DFT results

HSE06 hybrid DFT run on Ge5Se2Te3 (space group R-3m) finished: computed band gap Eg = 0.46 eV
HSE06 hybrid DFT run on SrCaTi2O6 (space group P4/mmm) finished: computed band gap Eg = 3.31 eV
r2SCAN meta-GGA run on SnPbSSe (space group Pm) finished: computed band gap Eg = 1.07 eV
SCAN run on wurtzite HgSe (space group P63mc) finished: computed band gap Eg = 0.00 eV; vs experiment: HgSe (F-43m): band gap 0.0 eV (zero-gap material)
PBE+D3(BJ) run on wurtzite GaSb (space group P63mc) (remark: doubtful: so small a gap may close between the k-points) finished: computed band gap Eg = 0.05 eV; vs experiment: GaSb (P63mc): band gap 0.84 eV (nanostructure, monochromated valence EELS onset)
HSE06@PBE run on PbCaHf2O6 (space group P4/mmm), at a pressure of 1.5 GPa finished: computed band gap Eg = 4.42 eV
DFT (PBE) run on Cd4S3Te (space group Cm), at 4 GPa finished: computed band gap Eg = 0.49 eV
HSE06@PBE run on TlAg2I3 (space group Cmcm), constrained to the CsAg2I3 lattice finished: computed band gap Eg = 3.09 eV
r2SCAN meta-GGA run on HfNbN2 (space group C2/m) finished: computed band gap Eg = 0.00 eV
DFT (PBEsol) run on SnNiBr4, ultrathin sheet, constrained to the CoNiBr4 lattice finished: computed band gap Eg = 0.00 eV
DFT-LDA run on Mg2CdZnTe4 (space group P3m1), P3m1 site ordering, fraction of unlike pairs = 40% finished: computed band gap Eg = 1.11 eV
HSE06@PBE run on PbSiCSe (space group R3m), at a pressure of 2 GPa finished: computed band gap Eg = 1.35 eV
DFT (PBEsol) run on Li5NCl2 (space group R-3m), uniaxial strain ε = +1.5% along [1-100] finished: computed band gap Eg = 1.99 eV
DFT-LDA run on WTiO4 (space group P-6m2) finished: computed band gap Eg = 0.00 eV
RPBE run on CsGeI2Br (space group Pmm2) finished: computed band gap Eg = 1.42 eV
optB88-vdW run on Al (space group I-43d) finished: computed band gap Eg = 0.00 eV; vs experiment: Al (Fm-3m): band gap 0 eV (a metal, no gap)
PBE0@PBE run on trigonal Cs3Sb2Cl9 (space group P321), -0.75% (11-20) biaxial strain finished: computed band gap Eg = 3.73 eV; vs experiment: unstrained Cs3Sb2Cl9 (P321): band gap 2.96 eV (powder, diffuse reflectance)
LAK run on MgZnTe2 (space group R3m) finished: computed band gap Eg = 1.94 eV
DFT (PBE) run on Pb2HfTiO6 (space group P4/mmm) finished: computed band gap Eg = 1.65 eV
r2SCAN meta-GGA run on Ba2ZrTiS6 (space group P-3m1), -3.6% (11-20) biaxial strain finished: computed band gap Eg = 0.00 eV
PBE+D3 run on HgPSe2 (space group R-3m) finished: computed band gap Eg = 0.00 eV
HSE06@PBE run on In2GaAlO6 (space group P-6m2), -2.25% (0001) biaxial strain finished: computed band gap Eg = 3.71 eV
GW (G0W0 from PBE) run on tetragonal BaTiO3, constrained to the PbTiO3 lattice finished: computed band gap Eg = 3.49 eV; vs experiment: unstrained BaTiO3 (tetragonal, P4mm): band gap 3.2 eV (approximate)
HSE06 hybrid DFT run on zinc-blende InSb (space group F-43m), +2% biaxial strain in the (111) plane (remark: doubtful: the gap is so narrow that the bands may be crossed or inverted) finished: computed band gap Eg = 0.07 eV; vs experiment: unstrained InSb (sphalerite, F-43m): band gap 0.17 eV (300 K, direct)
DFT (PBE) run on 2H-GaAs, -1.5% (0001) biaxial strain finished: computed band gap Eg = 0.46 eV; vs experiment: unstrained GaAs (F-43m): band gap 1.42 eV (298 K, direct)
PBE0 run on BiF3 (space group Pm-3m) finished: computed band gap Eg = 4.87 eV
LAK run on Zn3InAlO6 (space group R3m), uniaxial strain ε = +1.5% along [11-20] finished: computed band gap Eg = 1.91 eV
HSE06@PBE run on KAlO2 (space group Fd-3m) finished: computed band gap Eg = 4.50 eV
r2SCAN meta-GGA run on ZrRuN2 (space group R-3m) finished: computed band gap Eg = 0.62 eV
r²SCAN+D3(BJ) run on NaZnHBr2 (space group Pmmm) finished: computed band gap Eg = 2.08 eV
HSE06@PBE run on MgCdZnTe3 (space group P3m1) finished: computed band gap Eg = 1.61 eV
HSE06@PBE run on cubic LaAlO3 (space group Pm-3m), uniaxial strain ε = -0.8% along [111] finished: computed band gap Eg = 5.15 eV; vs experiment: unstrained LaAlO3 (perovskite, R-3c): band gap 5.6 eV